Calculated properties

Ta2NbC3 (Immm) by r2SCAN meta-GGA -> bulk modulus K 330 GPa
Mg2HfIr5B2 (P4/mbm) by DFT (PBEsol) -> cell volume per atom 13.7 A^3/atom
CaFe2O4-type strontium yttrate by HSE06 hybrid DFT -> min[E_CB2(k) − E_CB1(k)] for k near the CBM (HSE06, up to 5 eV) 0.41 eV
BaCoO2 (P3_121) by r2SCAN+rVV10 -> modulus of rigidity 31 GPa, modulus of elasticity in tension 83 GPa
KZnP (P6_3/mmc) by r2SCAN+rVV10 -> cell volume per atom 23.7 A^3/atom; vs lab value: volume = 24.48 Å³/atom (diffraction)
Li7Pd5 (C2/m) by r2SCAN meta-GGA -> cell volume per atom 14.0 A^3/atom
Ti4MnRu3 (P4/mmm) by r2SCAN meta-GGA -> density 7.92 g/cm³, E_hull (compound itself excluded from the hull) 4 meV atom⁻¹, crystal binding energy relative to isolated atoms 5.76 eV per atom, DOS at EF 0.31 per eV per atom
Sr2EuSbO6 (P21/c) by r2SCAN meta-GGA -> modulus of rigidity 65 GPa, modulus of elasticity in tension 169 GPa
TaMnPt2(101) slab (P4/mmm) by r2SCAN meta-GGA -> WF 4.55 eV
InGa2AlO6 (C2/c) by HSE06 hybrid DFT -> calculated energy gap 3.88 eV
UPu6O12 (R-3) by r2SCAN meta-GGA -> formation energy per atom -3.57 eV per atom
Ag2CdSiTe3Se(010) slab (Cm) by the study of adsorption in HSE06 (starting from r2SCAN+rVV10's structures) -> adsorption energy E_ads of CO calculated with the HSE06 hybrid functional -0.11 eV
Ti3AlC2 (P63/mmc), no spin by r2SCAN meta-GGA -> cell volume per atom 12.7 A^3/atom
YSn3 (Cmcm) by r2SCAN meta-GGA -> formation energy per atom -0.48 eV per atom; vs lab value: YSn3 (Pm-3m): formation enthalpy = -209.2 kJ/mol (calorimetry)
YNi5Si3 (Pnma) by RPBE -> ΔE_N (RPBE) -1.07 eV
W5CoB18 (P3m1) by r2SCAN meta-GGA -> cell volume per atom 9.0 A^3/atom
Ca8CrNb7O24(O2)4 (P1) by r2SCAN meta-GGA -> density 3.82 g/cm³, E_hull (compound itself excluded from the hull) 99 meV atom⁻¹, crystal binding energy relative to isolated atoms 6.04 eV per atom
Ag8InGa7Se8S8 (P1) by r2SCANh -> cell volume per atom 23.4 A^3/atom
Y2Zn15Ga2 (R-3m) by r2SCAN+rVV10 -> bulk modulus K 97 GPa
La3BiO6 (R-3) by HSE06 hybrid DFT -> total magnetic moment per atom 0.00 μ_B/atom
SrYScTe4 (P2/m) by r2SCAN meta-GGA -> cell volume per atom 34.9 A^3/atom
La6Fe13Al (I4/mcm) by r2SCAN meta-GGA -> density 6.60 g/cm³, E_hull (compound itself excluded from the hull) 42 meV atom⁻¹, crystal binding energy relative to isolated atoms 4.40 eV per atom, DOS at EF 0.81 per eV per atom
La2Ir2Si (C2/c) by r2SCAN meta-GGA -> cell volume per atom 21.7 A^3/atom
In2MoO6 (P4_2/mnm) by HSE06 hybrid DFT -> calculated direct gap Eg^dir 2.33 eV, calculated band-gap energy (incl. SOC) 2.33 eV
Ba2TiO4 (P21/c) by r2SCAN meta-GGA -> depth of the electron polaron state below the conduction band minimum 2.01 eV, electron self-trapping energy 0.67 eV, E_CBM − E_level for an electron self-trapped on titanium 2.01 eV
Sr6Nb2O11 (P1) by G₀W₀@r2SCAN (with r2SCAN's spin-orbit coupling added) -> calculated lowest direct energy gap at the G0W0 level including spin–orbit interaction 5.75 eV, calculated difference between the direct and fundamental band gaps (G0W0+SOC) 0.06 eV
SrCa3Sn4O12 (Pm) by a hybrid's calculation of manganese's light (HSE06 ΔSCF on r2SCAN+U's structure, scaled to measurement) -> Mn²⁺ emission energy 2.034 eV
Zn7Ru(O2)8 (R-3) by r2SCAN meta-GGA -> total magnetic moment per atom 0.00 μ_B/atom
aragonite calcium carbonate(101) slab (Pnma) by r2SCAN+rVV10 -> surface energy σ 0.72 J m⁻²; vs lab value: CaCO3 (R-3c): surface energy = 0.23 J/m² (single crystal, (101) face, low temperature, cleavage)
Mg4ZnO5 (I4/m) by r2SCAN meta-GGA (remark: or more) -> minimum CB to CB+1 separation ΔE_min around the CBM 5.00 eV, energy of the next band above the CBM at the same k-point, relative to the CBM 5.00 eV
D03 Fe3Ge(110) slab by RPBE -> ΔE_O (RPBE) -0.55 eV, ΔE_C (RPBE) 1.36 eV, RPBE adsorption energy difference E_ads(C) − E_ads(O) 1.91 eV
o-trizirconium tetranitride by r2SCAN meta-GGA -> ion-clamped dielectric constant (r²SCAN) 9.64